{"formula": "Ag2 S2 Se2 Si1 Zn1", "sg": "#5", "xc": "HSE06 hybrid DFT", "computed band gap Eg [eV]": 2.33}
{"formula": "K2OsO2BrCl3", "sg": "Fmm2", "xc": "DFT (PBEsol)", "remark": "doubtful", "hole eff. mass (directional harmonic avg.) [m_e]": 1.944}
{"formula": "Ag1 Se2 Tl1", "sg": "#166", "case": "+2.4% biaxial strain in the (11-20) plane, other dimensions held", "xc": "HSE06 hybrid DFT", "remark": "doubtful: the cells may differ in a second way, such as a distortion that only some of them made, so their differences needn't come from the stated change", "lowest zone-centre optic mode frequency (negative when imaginary) [cm-1]": 23.39}
{"formula": "Cs1 I6 Sr1 Tl1", "sg": "#149", "xc": "r2SCAN meta-GGA", "CBM effective mass [m_e]": 0.88}
{"formula": "Al2 Cu1 Ru1", "sg": "#67", "xc": "HSE06 hybrid DFT", "computed band gap Eg [eV]": 0.00}
{"formula": "Ag1 Al2 Co4 Cu1", "sg": "#65", "case": "+3% biaxial strain in the (001) plane", "xc": "PBEsol+DMFT", "computed band gap Eg [eV]": 0.00}
{"formula": "Ca4 Mg1 O6 Zn1", "sg": "#12", "xc": "MACE-MPA-0 (machine-learned potential)", "ΔEf [eV atom⁻¹]": -2.73}
{"formula": "Co1 Pd3", "sg": "#123", "case": "-2% biaxial strain in the (001) plane", "xc": "DFT-LDA", "DOS within ~0.2 eV of EF [states/eV per atom]": 0.989, "Fermi-surface average of vF [10⁵ m/s]": 3.770, "spin polarisation of the electronic states near the Fermi level [%]": -41.91, "maximum site-projected spin moment [μB]": 1.880, "E_strain [meV atom⁻¹]": 8.863, "avg. in-plane stress (+ = tension) [GPa]": -5.891, "measured": "unstrained Co1 Pd3 (alloy, Fm-3m): ordered moment = 2 μB (for Co, neutron diffuse scattering)"}